DFT results

Task: estimate the r2SCAN meta-GGA result for wurtzite-stannite copper cadmium germanium sulfide in Pmn21.
Answer: cohesive energy E_coh 3.58 eV/atom

Task: estimate the DFT (PBEsol) result for aluminum chloride oxide in Pmmn.
Answer: formation energy -2.44 eV/atom
Measurements on it find a formation enthalpy of -794.8 kJ/mol, or -2.746 eV/atom (powder, 298 K, solution calorimetry).

Q: What does RPBE give for rutile FeF2 in P42/mnm?
A: The G (polycrystalline average) is 29.5 GPa, the tensile modulus (isotropic) is 78.9 GPa, the ν_iso is 0.337, the C11 is 102 GPa, the C12 is 70.6 GPa and the C13 is 65.4 GPa.
In the lab, it shows a C11 of 121.1 GPa (298 K), a C12 of 92.75 GPa (298 K) and a C13 of 88.81 GPa (298 K).

Task: estimate the DD-r2SCANH with spin-orbit coupling result for rocksalt potassium iodide (lattice parameters and atomic positions from r2SCAN+rVV10).
Answer: computed minimum direct band gap 6.32 eV
Experiment gives it a band gap of 6.0 eV (rocksalt).

Task: estimate the optB88-vdW result for tetragonal cerium dicarbide in I4/mmm.
Answer: spin magnetic moment of Ce 0.00 Bohr magnetons
In experiments on it, the ordered moment is 1.74 μB (for Ce, 5 K, neutron powder diffraction).

Task: estimate the RPBE result for barium zinc fluoride in Cmc21.
Answer: C33 64.5 GPa, C44 11.4 GPa and C66 22.3 GPa

Q: What does optB86b-vdW give for α-trimagnesium dibismuthide?
A: The C33 is 70.4 GPa, the C44 is 14.5 GPa and the C66 is 15.0 GPa.

Q: What does r2SCAN-L give for chalcopyrite copper aluminium disulphide?
A: The cell volume per atom is 18.4 A^3/atom.
As measured, it has a volume of 18.38 Å³/atom (diffraction).

Q: What does MS2 give for BN in F-43m?
A: The C33 is 832 GPa, the C44 is 475 GPa and the C66 is 475 GPa.
In the lab, it shows a C44 of 480 GPa.

Q: What does LAK give for chalcopyrite copper aluminium ditelluride?
A: The cell volume per atom is 28.8 A^3/atom.

Q: What does revTPSS give for rocksalt columbium carbide in Fm-3m?
A: The G (polycrystalline average) is 214 GPa, the tensile modulus (isotropic) is 523 GPa, the ν_iso is 0.221, the C11 is 710 GPa, the C12 is 114 GPa and the C13 is 114 GPa.
As measured, it has a shear modulus of 200 GPa (cubic, 293 K), a Young's modulus of 580 GPa, a Poisson's ratio of 0.21 (fcc), a C11 of 620 GPa (rock salt, single crystal) and a C12 of 200 GPa (rock salt, single crystal).

Q: What does HSE06+D3 give for alpha-MnMoO4 in C2/m (remark: D3 may have made this false)?
A: The lattice parameter a is 10.442 angstrom, the lattice parameter b is 9.452 angstrom, the cell length c is 7.105 angstrom and the unit cell parameter beta is 106.29 degrees.
In experiments on it, a = 10.469, b = 9.516, c = 7.143 Å (single crystal, single-crystal X-ray diffraction, on the paper's own axes).

Task: estimate the HSE06+D3 result for SnTl2S3 in C2/m.
Answer: computed minimum direct band gap 1.51 eV
Experiment gives it a band gap of 1.44 eV (monoclinic).

Task: estimate the HSEsol result for sodium wolframate in Fd-3m.
Answer: formation energy -2.18 eV/atom
Experimentally, it has a formation enthalpy of -1542 kJ/mol (298 K, Kubaschewski's thermochemical tables).

Q: What does vdW-DF2 give for CdEr2S4 spinel (remark: 4f levels left out)?
A: The computed bandgap is 1.17 eV.
Experimentally, it has an optical gap of 1.8 eV (spinel, approximate, optical absorption).

Task: estimate the r2SCAN meta-GGA result for C15 Mo2Hf.
Answer: cohesive energy E_coh 6.06 eV/atom

Q: What does r2SCAN meta-GGA give for A15 PbNb3?
A: The formation energy is 0.04 eV/atom.
Measurements on it find a formation enthalpy of -41.6 kJ/mol (high-temperature direct synthesis calorimetry).

Q: What does vdW-DF-cx give for beta-NaFeO2-type lithium indium disulfide?
A: The lattice parameter a is 6.916 angstrom, the lattice parameter b is 8.070 angstrom and the cell length c is 6.516 angstrom.
As measured, it has a = 6.887, b = 8.05, c = 6.474 Å (diffraction, on the paper's own axes).

Task: estimate the vdW-DF-cx result for antifluorite dimagnesium stannide in Fm-3m.
Answer: bulk modulus 43 GPa
Measurements on it find a bulk modulus of 41.3 GPa (single crystal, from measured single-crystal elastic constants).

Q: What does PBE0 give for UAs2 in P4/nmm?
A: The cell volume per atom is 22.0 A^3/atom.
As measured, it has a volume of 21.15 Å³/atom (diffraction).

Task: estimate the BEEF-vdW result for Cr5Ge3 in I4/mcm.
Answer: formation energy 0.03 eV/atom

Q: What does vdW-DF3-opt2 give for rocksalt potassium bromide in Fm-3m?
A: The cell volume per atom is 34.9 A^3/atom.
Measurements on KBr (Fm-3m) find a volume of 35.69 Å³/atom (diffraction).

Task: estimate the r2SCAN meta-GGA result for barium pentatitanate in P21/c.
Answer: formation energy -3.37 eV/atom

Task: estimate the BLYP result for α-anhydrous sodium tetraborate.
Answer: formation energy -2.48 eV/atom
Experimentally, it has a formation enthalpy of -777.7 kcal/mol (298 K, crystalline).